* sodium bromide (NaBr) (Pm-3m): revPBE E_f -1.57 eV atom⁻¹; vs observed: NaBr (B1, Fm-3m): formation enthalpy = -359.8 kJ/mol (298 K)
* ordered Al0.5Ga1.5O3 (R3), -0.8% biaxial strain parallel to (10-10): PBEsol calculated band-gap energy 3.38 eV; vs observed: Al0.5Ga1.5O3 (alloy, monoclinic beta, C2/m): band gap = 5.15 eV (film, XPS energy loss onset)
* cubic dimagnesium stannide: WC (remark: doubtful) D(E) averaged from about 0.2 eV below to about 0.2 eV above E_F 0.074 states/eV per atom
* SnGe3Si8 (P3m1): MACE-MPA-0 (machine-learned potential) (remark: without LO-TO splitting) highest Γ-point phonon frequency 414 1/cm
* ReSSe (P-1), +2% biaxial strain in the (001) plane, other dimensions held: LDA CBM effective mass 0.70 m_e
* ordered Hf0.25Ti0.75O2 (C2/m), uniaxial strain ∥ [001]: +1.6%: PBE (remark: doubtful) CBM effective mass 0.97 m_e
* Sc2In3GaN6 (Cm): PBE CBM effective mass 0.11 m_e
* Co2PtNi5 (P4/mmm): revPBE D(E) averaged from about 0.2 eV below to about 0.2 eV above E_F 1.410 states/eV per atom, spin polarisation near the Fermi level -75.93 %, largest atomic spin magnetic moment 1.811 μ_B
* cubic monostrontium ruthenate: LAK total magnetic moment per atom 0.43 Bohr magnetons per atom; vs observed: SrRuO3 (orthorhombic): saturation moment per atom = 0.28 μB (low temperature)
* W2In2PC (Amm2): LDA D(E) averaged from about 0.2 eV below to about 0.2 eV above E_F 0.514 states/eV per atom
* Zr3TiO6Se2 (Pm), at 3 GPa: r²SCAN lattice parameter a 5.759 Å, b 3.508 Å, lattice parameter c 8.745 Å, crystallographic density D_x 5.412 g/cm^3, mean nearest-neighbour distance 2.098 Å, shortest Ti–X distance (X in the first shell) 1.898 Å
* MoReS2Se2 (P-6m2), uniaxial strain ∥ [1-100]: +1%: PBE+D3(BJ)+SOC calculated band-gap energy 0.00 eV
* HfMoN2 (P-6m2), -2% uniaxial strain along [1-100]: PBE D(E) averaged from about 0.2 eV below to about 0.2 eV above E_F 0.264 states/eV per atom, mean Fermi velocity ⟨v_F⟩ 2.622 10⁵ m/s, energy relative to the unstrained structure 6.119 meV per atom, uniaxial tensile stress (negative in compression) -8.975 GPa
* Be (P63/mmc), +1.6% biaxial strain in the (0001) plane: optB86b-vdW (remark: doubtful) energy relative to the unstrained structure 3.983 meV per atom
* Ti2MoCN2 (Imm2): PET-MAD-S 1.6 (machine-learned potential) Hill-averaged shear modulus G_H 131.4 GPa, polycrystalline Young's modulus (Hill) 338.5 GPa
* Li2Sn2C3 (R3m), external pressure of 2 GPa: PBEsol D(E) averaged from about 0.2 eV below to about 0.2 eV above E_F 0.319 states/eV per atom
* Sr2ZrRuO6 (I4/m), +1.5% [100] uniaxial strain, lateral dimensions fixed: PBE mean nearest-neighbour distance 2.144 Å, shortest Zr–X distance (X in the first shell) 2.082 Å, longest Zr–neighbour distance in the first coordination sphere 2.099 Å
* B1 magnesium sulphide, under biaxial strain of +2.25% in the (111) plane, other dimensions fixed: PBEsol mean nearest-neighbour distance 2.628 Å, shortest Mg–X distance (X in the first shell) 2.628 Å, longest Mg–neighbour distance in the first coordination sphere 2.628 Å
* CdSnO3 (C2/m): MACE-MPA-0 (machine-learned potential) E_f -1.52 eV atom⁻¹
* Ge2SbAuTe5 (P3m1): SCAN D(E) averaged from about 0.2 eV below to about 0.2 eV above E_F 0.612 states/eV per atom
* L12 FePd3 (Pm-3m): PBEsol elastic stiffness constant C12 167.5 GPa, elastic stiffness constant C44 108.3 GPa, largest atomic spin magnetic moment 3.248 μ_B, Poisson's ratio (Voigt–Reuss–Hill average) 0.327, longitudinal wave speed c_L in a polycrystal 5.223 km s⁻¹, transverse sound velocity v_t of the polycrystalline aggregate 2.649 km s⁻¹; vs observed: C44 = 90 GPa (L12 ordered (Cu3Au type), 80 K), ordered moment = 2.73 μB (Cu3Au type, for Fe, 300 K, neutron diffraction and magnetization)
* Li3Ga2 (R-3m), at the lattice parameters of Li3Al2: SCAN calculated band-gap energy 0.00 eV
* anatase (titania), under biaxial strain of +1% in the (110) plane, other dimensions fixed: GFN1-xTB (tight binding) energy relative to the unstrained structure 1.822 meV per atom, mean in-plane stress (negative in compression) 2.797 GPa
* PbGeSiO6 (P2): PBEsol hole conductivity effective mass (directional harmonic mean) 2.918 m_e